Computed values

monoclinic NbPt2Te6 (space group C2/m) was studied in PBE+D3(BJ), where its mass density equals 9.057 g/cm3, its average nearest-neighbor distance equals 2.721 Å, its cell parameter a equals 13.44 Å, its lattice constant b equals 3.887 Å, its unit-cell parameter c equals 8.818 Å and its conventional unit cell angle β equals 96.27 °.

PdSi (space group P213) was studied in DFT (PBE), where its mass density equals 7.677 g/cm3, its average nearest-neighbor distance equals 2.579 Å, its cell parameter a equals 4.882 Å and its average distance from the Pd site to its 7 nearest neighbors equals 2.611 Å. When PdSi (Pnma) is measured, the density is 7.69 g/cm³.

Within DFT (PBEsol), TiO2(B) (space group C2/m) is found to have a mass density of 3.732 g/cm3, an average nearest-neighbor distance of 1.852 Å, a cell parameter a of 12.18 Å, a lattice constant b of 3.734 Å, a unit-cell parameter c of 6.537 Å and a conventional unit cell angle β of 107.0 °. Measurements on TiO2 (C2/m) find a density of 3.73 g/cm³ (TiO2(B), monoclinic) and a = 12.179, b = 3.741, c = 6.525 Å (powder, diffraction, on the paper's own axes).

PbCuO2 (space group P4/nmm) was studied in rev-vdW-DF2, where its mass density equals 7.896 g/cm3, its average nearest-neighbor distance equals 2.055 Å, its cell parameter a equals 3.862 Å, its unit-cell parameter c equals 8.537 Å and its average distance from the Cu site to its 4 nearest neighbors equals 1.966 Å.

Within DFT (PBEsol), cubic Au3As (space group Pm-3m) is found to have a mass density of 15.67 g/cm3, an average nearest-neighbor distance of 2.922 Å, a cell parameter a of 4.133 Å and an average distance from the Au site to its 12 nearest neighbors of 2.922 Å.

tetragonal YAlO3 (space group I4/mcm) was studied in DFT (PBEsol), where its mass density equals 5.449 g/cm3, its average nearest-neighbor distance equals 1.961 Å, its cell parameter a equals 5.188 Å, its unit-cell parameter c equals 7.421 Å and its average distance from the Y site to its 12 nearest neighbors equals 2.617 Å. Experiment gives YAlO3 (orthorhombic, Pnma) a density of 5.35 g/cm³ (single crystal, undoped).

Within DFT (PBE), Ag2In (space group P63/mmc) is found to have a mass density of 9.257 g/cm3, an average nearest-neighbor distance of 2.837 Å, a cell parameter a of 4.837 Å, a unit-cell parameter c of 5.853 Å and an average first-shell bond length around the Ag site of 3.073 Å.

cubic GaAlSb2 (space group F-43m) was studied in DFT-LDA, where its mass density equals 4.990 g/cm3, its average nearest-neighbor distance equals 2.633 Å and its cell parameter a equals 12.19 Å.

Au2TiMoO6 (space group P4/mmm) was studied in DFT (PBE), where its mass density equals 8.685 g/cm3, its average nearest-neighbor distance equals 2.068 Å, its cell parameter a equals 3.917 Å, its unit-cell parameter c equals 7.898 Å and its average distance from the Au site to its 12 nearest neighbors equals 2.788 Å.

Within DFT (PBEsol), zinc-blende ZnS (space group F-43m) (+1.6% biaxial strain in the (001) plane) is found to have a mass density of 4.156 g/cm3, an average nearest-neighbor distance of 2.330 Å, a shortest S–X distance (X in the first shell) of 2.330 Å, a maximum distance from S to its first-shell neighbors of 2.330 Å and an ε_⊥ (normal to the (001) plane) of -1.968 %. In experiments on unstrained ZnS (sphalerite, F-43m), the density is 4 g/cm³ (specific gravity).

LiY2Pt (space group Fm-3m) was studied in r2SCAN meta-GGA, where its mass density equals 7.246 g/cm3, its average nearest-neighbor distance equals 3.046 Å, its cell parameter a equals 7.035 Å and its average distance from the Y site to its 8 nearest neighbors equals 3.046 Å.

monoclinic MgRuO3 (space group C2/c) was studied in DFT (PBE), where its mass density equals 4.904 g/cm3, its average nearest-neighbor distance equals 1.963 Å, its cell parameter a equals 9.976 Å, its lattice constant b equals 8.963 Å, its unit-cell parameter c equals 5.290 Å and its conventional unit cell angle β equals 96.77 °.